Calculated properties

Ga3 Lu1 O6 in Cm
functional: MACE-MPA-0 (machine-learned potential)
energy of formation: -2.44 eV per atom

TiNiSi in F-43m
functional: DFT (PBEsol)
volume: 14.0 Å³ per atom
expt.: TiNiSi (Pnma): volume 13.19 Å³/atom (diffraction)

GeSi3 in R3m, at 2 GPa
functional: GFN1-xTB (tight binding)
remark: without LO-TO splitting
top optical phonon: 462 cm⁻¹
expt.: Si0.75Ge0.25 (diamond-type random alloy, Fd-3m): highest zone-centre phonon 502 cm⁻¹ (film, 300 K, Raman scattering)

Sn2ZrTiO6 in P4mm
functional: MACE-MPA-0 (machine-learned potential)
remark: doubtful: it relaxed to a cell whose proportions differ from the given one's by over 8%
energy relative to the P4/mmm structure: -127.3 meV/atom